We ran LDA on LaAlIn2O6 [R-3] and found that its average volume per atom is 13.5 Å3/atom.

We ran GGA-PBEsol on HgZn3SeTe2S [Pm] and found that its average volume per atom is 25.5 Å3/atom.

When L12 TiRh3 (-1.5% uniaxial strain along [111]) is calculated with HSE03, the average volume per atom is 13.7 Å3/atom. Experimentally, unstrained TiRh3 (Pm-3m) has a volume of 13.96 Å³/atom (diffraction).

When CaRu2SiP [I4mm] is calculated with revTPSS, the average volume per atom is 16.1 Å3/atom.

When Al2PSb [P3m1] (at 2 GPa) is calculated with SCAN, the average volume per atom is 24.0 Å3/atom.

We ran HISS on SrCaY2Au4Zn4 [C2/m] (-2.4% biaxial strain in the (001) plane) and found that its average volume per atom is 22.2 Å3/atom.

When CdGa2SiO6 [R3] is calculated with GGA-PBEsol, the average volume per atom is 10.0 Å3/atom.

When AlBN2 [Pm] (+1.2% biaxial strain in the (100) plane) is calculated with rev-vdW-DF2, the average volume per atom is 9.7 Å3/atom.

We ran TM on MgRh2PtB [P4/mmm] and found that its average volume per atom is 13.7 Å3/atom.

When SrGeF6 [Fm-3m] (-2.4% biaxial strain in the (111) plane) is calculated with GGA-PBEsol, the average volume per atom is 18.3 Å3/atom.

When Li2InGaTe4 [I-4] is calculated with r²SCAN+D3(BJ)-ATM, the average volume per atom is 31.1 Å3/atom.

We ran r²SCAN on B7PSb6 [I-4m2] and found that its average volume per atom is 17.1 Å3/atom.

We ran BEEF-vdW on Pt2PdZn4 [I4/mmm] and found that its average volume per atom is 16.4 Å3/atom.

We ran rSCAN on L12 TiNi3 [Pm-3m] and found that its average volume per atom is 11.4 Å3/atom. As measured, TiNi3 (P63/mmc) has a volume of 11.67 Å³/atom (diffraction).

When SnSi4Ge2C [Cm] (-4.5% biaxial strain in the (001) plane) is calculated with r²SCAN, the average volume per atom is 18.2 Å3/atom.

We ran r²SCAN on Ti3WCu2 [P4/mmm] and found that its average volume per atom is 14.9 Å3/atom.

When TaVWRu [P4mm] (-1.5% uniaxial strain along [110]) is calculated with GGA-PBEsol, the average volume per atom is 14.8 Å3/atom.

When CrGe2 [P6222] is calculated with HSE, the average volume per atom is 13.4 Å3/atom.

We ran rVV10 on SnPb2O4 [P1] (+1.5% biaxial strain in the (001) plane) and found that its average volume per atom is 18.7 Å3/atom.

When AlRuGa [Cmcm] is calculated with HSE, the average volume per atom is 13.7 Å3/atom.

We ran GGA-PBEsol on Cd3Zn2S3Se2 [R3m] and found that its average volume per atom is 23.8 Å3/atom.

When Rb4TeSe [P4/mmm] is calculated with HISS+SOC, the average volume per atom is 47.4 Å3/atom.

When Ti3Zn [I4/mmm] is calculated with PET-OMat-S (machine-learned potential), the average volume per atom is 16.2 Å3/atom.

We ran HSE03 on Mn4Rh4Bi3Sb [P-43m] and found that its average volume per atom is 20.3 Å3/atom.

We ran MS1 on KNaTiF6 [P312] and found that its average volume per atom is 16.8 Å3/atom.

We ran GGA-PBEsol on Ba2TcH7 [Cm] and found that its average volume per atom is 13.7 Å3/atom.

When Cs2TlInTe2 [Pm] is calculated with PET-OMat-S (machine-learned potential), the average volume per atom is 47.8 Å3/atom.

When WMoPt2 [Pmmm] is calculated with LDA, the average volume per atom is 14.7 Å3/atom.

When In3GaAlP5 [Cm] is calculated with PET-OMat-S (machine-learned potential), the average volume per atom is 24.0 Å3/atom.

We ran LDA on Hf2S [P63/mmc] (+2.4% biaxial strain in the (10-10) plane) and found that its average volume per atom is 18.9 Å3/atom.

We ran SevenNet-0 (machine-learned potential) on SnPb2CGe2 [I-4m2] (remark: doubtful: it relaxed to a cell whose proportions differ from the given one's by over 8%) and found that its average volume per atom is 27.1 Å3/atom.

When Zn4SSe3 [I-42m] is calculated with LDA, the average volume per atom is 21.4 Å3/atom.